Computed values

crystal & symmetry & case & functional & remark & volume [Å³/atom] & observed \\
\hline
Ba2YS3 & P-3m1 & - & LDA & - & 26.3 & - \\
Ba2TiPbO6 & Amm2 & - & SevenNet-l3i5 (machine-learned potential) & - & 15.3 & - \\
Cd2SeTe & P3m1 & - & r²SCAN & - & 32.0 & - \\
Pb2CdSnSe4 & R3m & +0.8% uniaxial strain along [0001] & PBEsol & - & 26.4 & - \\
BaMgZnGa2 & I-4m2 & - & r2SCAN+D3(BJ) & - & 23.2 & - \\
SeAt & P-1 & - & HSE06+D3(BJ) & - & 38.7 & - \\
B2 CoFe & - & - & PBEsol & - & 11.0 & volume = 11.66 Å³/atom (diffraction) \\
MoW3 & Immm & -2% biaxial strain in the (010) plane & PBEsol & - & 15.2 & - \\
Pt6CuSb & Fm-3m & - & vdW-DF-C09 & - & 15.5 & - \\
NaLiBaSnO4 & I-4 & - & PBEsol & - & 14.7 & - \\
CuHg2AlSe4 & I-42m & - & r²SCAN & - & 25.3 & - \\
Lu2PdZnO6 & R-3 & - & BEEF-vdW & - & 12.4 & - \\
TaSe2 (tantalum(IV) selenide) & R-3m & - & HSE06+D3(BJ) & - & 20.7 & TaSe2 (P63/mmc): volume = 21.58 Å³/atom (diffraction) \\
Sn4TiS4Se6 & P3m1 & +1.5% biaxial strain in the (0001) plane & r2SCAN+D3(BJ) & - & 24.6 & - \\
antiperovskite La3InN & Pm-3m & - & HSE06 & - & 27.1 & volume = 26.96 Å³/atom (diffraction) \\
Ta2Ti2GeSi & P4mm & - & LDA & - & 15.3 & - \\
Cs2GaCl5 & I4mm & - & r2SCAN+D4 & - & 33.9 & - \\
In2LuAlS6 & R3 & - & MACE-MPA-0+D3(BJ) (machine-learned potential) & - & 20.8 & - \\
AgCuHgPbTe4 & I-4 & - & r²SCAN & - & 32.9 & - \\
KNa2PO4 & I-42m & - & r²SCAN & - & 13.8 & - \\
Hf3Zn2In & P4/mmm & +0.5% uniaxial strain along [001] & PET-OMat-S (machine-learned potential) & - & 19.3 & - \\
CsInO2 & R3m & - & r²SCAN & - & 17.2 & - \\
CrSn2 & P6_222 & - & SevenNet-l3i5 (machine-learned potential) & not the ground state & 20.9 & CrSn2 (Fddd): volume = 19.68 Å³/atom (diffraction) \\
AsSeCl & C2/m & - & rVV10 & - & 25.3 & - \\
Mn3Mo & Immm & - & PBEsol & - & 11.9 & - \\
NbAsP & P4/nmm & - & PET-OMat-S (machine-learned potential) & - & 16.3 & - \\
Cu2SnCl6 & R3 & +1.5% biaxial strain in the (0001) plane & HSE06+D3(BJ) & - & 23.0 & - \\
MgZnSn & P6_3mc & - & r²SCAN & - & 21.1 & - \\
MgZnCd2Te4 & Pm & - & HSE06 & - & 33.2 & - \\
Pr2Co3CuB4 & C222 & - & PBEsol & - & 12.1 & - \\
BaIrNiCu & R3m & +0.8% biaxial strain in the (0001) plane & LDA & - & 20.0 & - \\
ZnCdAl2As2O2 & P2_1 & - & HSE06 & - & 17.7 & - \\